formula	space group	case	lab value	method	remark	result
La8Y2Sb2SeS3	C2/m	-	-	DFT-r2SCAN	-	density 5.809 g/cm³; mean distance to the nearest neighbour 3.025 Å; lattice constant a 13.45 Å; lattice constant b 8.424 Å; lattice constant c 9.494 Å; β of the conventional cell 114.8 °
Bi₄Se₃Te₃	R3m, rhombohedral	+0.8% uniaxial strain along [11-20]	-	r2SCAN+D3(BJ)	-	calculated band gap 0.4 eV
TaW3S7Te	P3m1	+3% uniaxial strain along [11-20]	-	r2SCAN+D3(BJ)	-	volume 19 Å³/atom
Lu4CO3	Cmmm	-	-	SevenNet-0 (machine-learned potential)	-	lowest optical phonon at the zone centre (negative if imaginary) -144.2 cm⁻¹
Ag4SF2	I4/mmm	-	-	rev-vdW-DF2	-	calculated smallest direct gap 2.158 eV
Ge₄STe₃	R3m, rhombohedral	-0.5% biaxial strain in the (0001) plane	-	SevenNet-0 (machine-learned potential)	-	volume 28 Å³/atom
BeMnO₂	I4̄2d, tetragonal	-	-	RS-DDH	not the ground state	calculated band gap 3.3 eV
C₇H₅F₂NO	P2₁, monoclinic	at 4 GPa	-	HSE06+D3(BJ)	-	calculated band gap 4.4 eV
NaO₄Rb₂Sb	I4̄, tetragonal	-	-	DFT-PBEsol	without LO-TO splitting	highest zone-center phonon 712 cm-1
aluminum titanate	Pnnm, orthorhombic	at 20 GPa	-	DFT-PBEsol	-	electron effective mass 1.84 m_e
NbSSe₇Sn₃	P3m1, trigonal	-	-	r2SCAN+D3(BJ)	-	density 5.777 g/cm³; mean distance to the nearest neighbour 2.660 Å; lattice constant a 3.728 Å; lattice constant c 24.69 Å; mean distance from the Nb site to its 6 nearest neighbours 2.646 Å
zinc metasilicate	Pnma, orthorhombic	-	ZnSiO3 (clinopyroxene P21/c): bulk modulus = 68 GPa (high-pressure phase)	DFT-PBEsol	-	bulk modulus 262 GPa
Ag7In	Fm-3m	-	-	DFT-PBEsol	without LO-TO splitting	highest zone-center phonon 174 cm-1
C₅H₃I₂N	Fmm2, orthorhombic	-0.75% uniaxial strain along [100]	unstrained C5H3I2N (Fmm2): volume = 16.30 Å³/atom (148 K, diffraction)	HSE06+D3	-	volume 17 Å³/atom
Al₄CuLa₂Pt	Amm2, orthorhombic	-	-	DFT-PBEsol	-	bulk modulus 84 GPa
VCuAl	P4/nmm	-	-	PET-OMAD-S (machine-learned potential)	-	formation energy -0.2 eV/atom